First-principles data

compound & space group & method & remark & result & measured \\
\hline
Sr2CuO2Br2 & I4/mmm & r²SCAN & - & theoretical minimum direct band gap 1.17 eV & - \\
cubic ZrN & - & BLYP & - & bulk modulus K 232 GPa & bulk modulus = 248 GPa \\
kagome Fe3Sn2 & R-3m & PBE & - & vL 4.71 km s⁻¹; transverse sound velocity 2.65 km s⁻¹; θ_Debye 346 K & - \\
diamond cubic Si & - & r2SCAN+D4 & - & bulk modulus K 98 GPa & bulk modulus = 99 GPa (experimental reference value) \\
CoPS3 & C2/m & AM05 & it relaxed far from the starting structure & mean atomic volume 27 Å^3/atom & - \\
Co3Al2Si3O12 & Ia-3d & PBE & - & E_f -2.1 eV per atom & - \\
C11b MoSi2 & - & PET-OMATPES (a learned potential that was trained on r2SCAN), at its own relaxed structure and not DFT's & - & E_f -0.5 eV per atom & formation enthalpy = -31.48 kcal/mol (298 K) \\
CeB4 & P4/mbm & rVV10 & - & a-axis length 7.201 Å; unit-cell edge length c 4.099 Å & a = 7.202, c = 4.093 Å (tetragonal) \\